First-principles data

Within DFT (r2SCAN), Mg1 N2 V1 [R3̄m, #166] (alternating spin-up and spin-down (0001) planes) is found to have a volume of 9.2 Å³ per atom.

Within GFN1-xTB (tight binding), Ge2 Si3 Sn3 [P3m1, #156] (pressure: 2 GPa) is found to have a volume of 25.5 Å³ per atom.

P1 Sb1 Zr2 [P6₃/mmc, #194] was studied in N12, where its volume equals 20.0 Å³ per atom.

3R-MoSe₂ was studied in GFN1-xTB (tight binding) (remark: doubtful: it relaxed to a cell whose proportions differ from the given one's by over 8%), where its volume equals 20.2 Å³ per atom.

Within DFT (PBEsol), Ge1 O5 Pb1 Ti1 [C2/c, #15] (pressure: 16 GPa) is found to have a volume of 11.6 Å³ per atom.

KScIn2Br6 [R3] (R3 order with 80% unlike pairs) was studied in DFT (PBEsol), where its volume equals 34.4 Å³ per atom.

Within rev-vdW-DF2, S1 Sc2 Te2 [R3̄m, #166] ((0001) biaxial strain, ε = -1.6%) is found to have a volume of 24.7 Å³ per atom.

Within DFT (PBEsol), C1 Ni3 [P6₃22, #182] ((101̄0) biaxial strain, ε = +1.5%) is found to have a volume of 9.6 Å³ per atom.

Within rev-vdW-DF2, Se8 Ta1 Zr3 [P3̄m1, #164] is found to have a volume of 24.3 Å³ per atom.

As3 In5 S3 [Pmm2, #25] ((010) biaxial strain, ε = +1.2%) was studied in DFT (PBEsol), where its volume equals 28.7 Å³ per atom.

MgScTa [I4mm] was studied in MS2, where its volume equals 20.6 Å³ per atom.

Hf3FeRh2 [P4/mmm] (-1.2% biaxial strain in the (001) plane) was studied in DFT (r2SCAN), where its volume equals 16.5 Å³ per atom.

Experimentally, Al1 Cu1 Se2 (I-42d) has a volume of 21.54 Å³/atom (diffraction). Al1 Cu1 Se2 [P4₂/m, #84] was studied in hybrid DFT (HSE06), where its volume equals 28.3 Å³ per atom.

Within sX-LDA, La1 Li1 S2 [R3̄m, #166] is found to have a volume of 22.0 Å³ per atom.

As measured, unstrained Al2Cu (I4/mcm) has a volume of 14.96 Å³/atom (diffraction). khatyrkite (Al₂Cu) ((100) biaxial strain, ε = -1.2%) was studied in hybrid DFT (HSE06), where its volume equals 14.5 Å³ per atom.

Ba1 Ca3 H4 Mg4 Sb4 [I4mm, #107] was studied in DFT (r2SCAN), where its volume equals 22.3 Å³ per atom.